Computed values

Crystal	Space group	Case	expt.	Method	Remark	Result
BeMn3Te4	Cm	-	-	PBEsol	-	bulk modulus K 42 GPa
InGa2AlAs4	R3m	-	-	r2SCAN	-	formation enthalpy -0.46 eV/atom
Ag2In2SeTe3	C2	-	-	HSEsol	-	V/N 31.3 A^3/atom
TiCo2Al2	I4/mmm	at p = 2 GPa	-	PBEsol+SOC	-	total magnetic moment per atom 0.50 Bohr magnetons per atom
rhombohedral ScCuO2	-	uniaxially strained by -2.4% along [1-100], zero transverse strain	unstrained ScCuO2 (3-layer polytype, R-3m): optical gap 3.88 eV (powder, UV-vis absorption spectra)	rVV10	-	computed direct band gap 2.230 eV
CsKS	R-3m	-	-	LDA	-	bulk modulus K 21 GPa
CuSc3N2S2	P-4m2	lattice fixed to that of CuIn3N2S2	-	HISS	-	computed direct band gap 2.412 eV
MoRu5	P-62m	-	-	r2SCAN+rVV10	-	mean density of states in a window of roughly ±0.2 eV centred on EF 0.743 states/eV per atom
YHfSb	P4/nmm	-	-	vdW-DF3-opt1	-	V/N 24.4 A^3/atom
In5Ga2Sb3As4	R3m	-	-	r2SCAN	-	computed energy gap 0.00 eV
Mg3Hf4Zr2	P-1	at p = 1 GPa	-	PBEsol	-	V/N 21.9 A^3/atom
super-Cmcm indium antimonide	-	uniaxially strained by +2.4% along [001], zero transverse strain	unstrained InSb (F-43m): highest zone-centre phonon 184.8 cm⁻¹	r2SCAN	without LO-TO splitting	highest-frequency Γ mode without LO–TO splitting 152 cm⁻¹
BeHg3Te4	I-42m	-	-	rVV10	-	V/N 32.8 A^3/atom
Lu3SnC	Pm-3m	lattice fixed to that of Sc3SnC	-	MS0	-	mean density of states in a window of roughly ±0.2 eV centred on EF 0.336 states/eV per atom
SnSi3	P-6m2	-	-	r2SCAN	-	lowest zone-centre optic mode frequency (negative when imaginary) 52.42 cm⁻¹; in-plane (⊥ c) lattice thermal conductivity at room temperature 57.57 W/mK
Ni3In	Pm-3m	-	-	PBEsol	-	mean density of states in a window of roughly ±0.4 eV centred on EF 1.138 states/eV per atom; spin polarization P close to the Fermi level -27.83 %; largest single-site spin moment (m_max) 0.246 Bohr magnetons
Al5N2P2Sb	R3m	-	-	PET-OMat-S (machine-learned potential)	without LO-TO splitting	highest-frequency Γ mode without LO–TO splitting 693 cm⁻¹
Cd3Se2Te	Imm2	-	-	HSE03	-	computed direct band gap 1.149 eV
Mg7ZnO8	Pmmm	-	-	PBEsol+D3(BJ)	doubtful: it includes the strain energy of another functional's geometry	formation enthalpy -2.88 eV/atom
Ti6Nb2VZn3	Cmmm	ε_biax = +1.2% in the (001) plane	-	SOGGA11	-	V/N 17.1 A^3/atom
HfZrAg	P4/nmm	-	-	HSE03	-	computed energy gap 0.00 eV
Cu2CaGeTe4	I-42m	-	-	PET-OMat-S+D3(BJ) (machine-learned potential)	-	V/N 29.4 A^3/atom
chalcopyrite silver aluminum selenide	I-42d	at p = 1.5 GPa	AgAlSe2 (chalcopyrite, I-42d) at ambient pressure: refractive index 2.47	HLE16	-	mean high-frequency relative permittivity 4.914; static refractive index n(0) averaged over directions 2.217
CuBiTiS4	Imma	-	-	HSE06	doubtful	computed direct band gap 0.538 eV
Mg2NiZn	Fm-3m	-	-	LDA (VWN)	-	mean density of states in a window of roughly ±0.2 eV centred on EF 0.385 states/eV per atom; ⟨vF⟩ 8.550 10⁵ m/s
Cd3Zn3Te5Se	Cm	-	-	rVV10	-	hole effective mass (harmonic mean over directions) 0.522 mₑ; GH 13.29 GPa; aggregate Young's modulus Y (VRH) 35.19 GPa; Poisson's ratio (Voigt–Reuss–Hill average) 0.324
zinc-blende boron phosphide	-	+2% uniaxial deformation along [110]	-	optPBE-vdW	-	strain-induced change in total energy 5.191 meV per atom; uniaxial stress σ (positive in tension) 6.990 GPa
Mg3NiO4	Pm-3m	+1.5% uniaxial deformation along [110]	-	PBEsol+DMFT	-	maximum dynamically screened moment of a d shell in the paramagnetic state 1.876 Bohr magnetons; largest instantaneous d-electron local moment 1.907 Bohr magnetons
Rb2NaLiTe2	P-4m2	-	-	G0W0+BSE	-	refractive index at λ = 589 nm from the Bethe–Salpeter equation 2.205
Fe3CoMn2	P4/mmm	at 2.5 GPa	-	PBEsol	doubtful	spin polarization P close to the Fermi level -13.52 %; largest single-site spin moment (m_max) 1.544 Bohr magnetons
PdAgZn2	Fm-3m	-	-	LDA	-	mean density of states in a window of roughly ±0.2 eV centred on EF 0.313 states/eV per atom; ⟨vF⟩ 11.35 10⁵ m/s
ZrCuSn	P63mc	ε_biax = +1.5% in the (0001) plane	-	HSE06	-	strain-induced change in total energy 6.139 meV per atom; average in-plane stress (tensile positive) 3.477 GPa